formula; space group; case; experimental value; method; remark; result
double perovskite Sr2AlTaO6; -; Cu_Ta center, 14.3% Cu; -; HISS; -; "computed largest spacing between adjacent energy levels near the Fermi level 4.055 eV; computed highest occupied to lowest unoccupied eigenvalue gap 2.153 eV"
Nb18AlB35; R3m; -; -; HSE06; -; density of states N(E) averaged over approximately EF ± 0.4 eV 0.293 states/eV per atom
Nb15Rh; Pm-3m; Ta substituting for Nb (site 4 of 4), 1 in 30; -; HSE06; doubtful: it includes the strain energy of another functional's geometry; substitution energy -0.03 eV
Ag4Si; Cc; -; -; PBEsol; -; "unit-cell parameter a 7.667 Å; unit cell dimension b 7.666 Å; unit-cell edge length c 5.694 Å"
BaLaCuS3(010) surface; P21/m; 6.1 Å film; -; HSE06; -; conduction band minimum below the vacuum level 2.58 eV
Mg3HfAu4; P4/mmm; Cd_Mg center (site 1 of 2), 1 in 12; -; mBEEF; doubtful: it includes the strain energy of another functional's geometry; substitution energy 1.06 eV
SbS; P-3m1; Sn_Sb center (site 2 of 3), 1 in 24; -; MACE-MPA-0+D3(BJ) (machine-learned potential); -; substitution energy -0.56 eV
tetragonal perovskite SrRuO3; I4/mcm; Al_Ru center, 12.5% Al; -; HSE06; -; "total spin moment ms of the cell 15 μ_B; highest spin magnetic moment among all atomic sites 1.456 μ_B"
Al6C3N2; R-3m; Co substituting for Al (next to 3 C), 1 in 18; -; B3LYP; -; "computed highest occupied to lowest unoccupied eigenvalue gap 0.000 eV; highest spin magnetic moment among all atomic sites 1.532 μ_B"
Ag3SF2(010) surface; Immm; 4.9 Å film; -; HSE06; -; density of states N(E) averaged over approximately EF ± 0.2 eV 0.198 states/eV per atom
TiCoNi2Al4; P4/mmm; Va_Al^0 center, 32-atom cell, from the pure elements; -; PBEsol; -; E_form 2.21 eV
Sc2Si3(100) surface; Fdd2; 6.7 Å film; -; SevenNet-0 (machine-learned potential); -; surface energy per unit area 1.06 J/m²
Mg2Ni10AsP3; C2; -; -; r²SCAN; -; enthalpy of formation -0.44 eV atom⁻¹
SnGe2Si4; Imm2; Va_Sn^0 center (next to 4 Si), 28-atom cell, from the pure elements; -; r²SCAN; doubtful: a label or description may not fit the structure that was computed; E_form 2.11 eV
MoCo5; P-62m; -; -; EAM (force field); -; lowest optical-branch frequency at the BZ center (negative for an imaginary mode) 115.6 cm⁻¹
W3Ag(010) surface; Immm; 8.8 Å film; -; PBEsol; -; density of states N(E) averaged over approximately EF ± 0.2 eV 0.813 states/eV per atom
ScHf3Ir12; P4/mmm; He_i^0 center, 32-atom cell, from the pure elements; -; rev-vdW-DF2; doubtful: it includes the strain energy of another functional's geometry; E_form 4.35 eV
η-Fe5Si3; -; Sb_Fe center (15-fold site), 1 in 20; -; PBEsol; -; "density of states N(E) averaged over approximately EF ± 0.4 eV 0.819 states/eV per atom; near-EF spin polarization -32.63 %; highest spin magnetic moment among all atomic sites 1.812 μ_B"
Ba4SbBiO; I4mm; -; -; r²SCAN; -; "unit-cell parameter a 5.268 Å; unit-cell edge length c 18.86 Å; density ρ 5.686 g/cc; mean nearest-neighbor separation 3.035 Å; shortest interatomic distance 2.657 Å"
tetragonal PbTiO3; P4mm; Sr_Pb center, 1 in 8; -; HSE06; -; "computed largest spacing between adjacent energy levels near the Fermi level 2.898 eV; computed highest occupied to lowest unoccupied eigenvalue gap 2.898 eV"
NbPdSi; P-62m; -; -; PET-OMat-S (machine-learned potential); -; incompressibility 186 GPa
Rb2GeBr2I2; I4/mmm; (001) surface, 9.1 Å film; -; TM; -; computed energy gap 1.32 eV
Ti6AlAs2; P31m; Va_As^0 center, 27-atom cell; -; PBEsol; -; density of states N(E) averaged over approximately EF ± 0.4 eV 0.873 states/eV per atom
chalcopyrite CuGaS2; -; Na_Cu center, 1 in 10; undoped CuGaS2 (chalcopyrite, I-42d): band gap = 2.5 eV; r²SCAN; -; "computed largest spacing between adjacent energy levels near the Fermi level 1.285 eV; computed highest occupied to lowest unoccupied eigenvalue gap 1.285 eV"
PNF2; Cmc21; -; "a = 8.69, b = 5.38, c = 4.86 Å (217 K, X-ray fibre diffraction, on the paper's own axes); PNF2 (monoclinic, P21/c): density = 2.239 g/cm³ (293 K)"; HSE06+D3; -; "unit-cell parameter a 8.535 Å; unit cell dimension b 5.264 Å; unit-cell edge length c 4.986 Å; density ρ 2.460 g/cc; mean nearest-neighbor separation 1.541 Å; mean separation ⟨d⟩ between phosphorus and its 4 closest neighbors 1.541 Å"
Ta2NbWC4; R3m; -; -; PBEsol; -; enthalpy of formation -0.46 eV atom⁻¹
PbHgS2; P3m1; -; -; r²SCAN; -; mean atomic volume 26.9 Å³/atom
MnFe2PdNi2; P4/mmm; -; -; PBEsol+DMFT; -; computed energy gap 0.00 eV
Hg10SSeTe8; P1; P_Te center (site 7 of 8), 1 in 16; -; LDA; doubtful: it includes the strain energy of another functional's geometry; substitution energy 0.75 eV
Ag3PS4; Pmn21; Cr_Ag center (site 1 of 2), 1 in 12; -; HSE06; -; "unit-cell parameter a 7.721 Å; unit cell dimension b 6.879 Å; unit-cell edge length c 6.578 Å; avg. dopant–NN distance (4 neighbors) 2.516 Å; volumetric strain based on volume per atom -0.705 %"
BaBi2O4; C2/m; -; -; DD-PBE0; -; computed energy gap 3.83 eV
ZrTiNb2Si8; C222; -; -; r²SCAN; -; "density ρ 5.109 g/cc; mean nearest-neighbor separation 2.557 Å; unit-cell parameter a 8.425 Å; unit cell dimension b 8.684 Å; unit-cell edge length c 4.883 Å; mean separation ⟨d⟩ between titanium and its 14 closest neighbors 2.863 Å"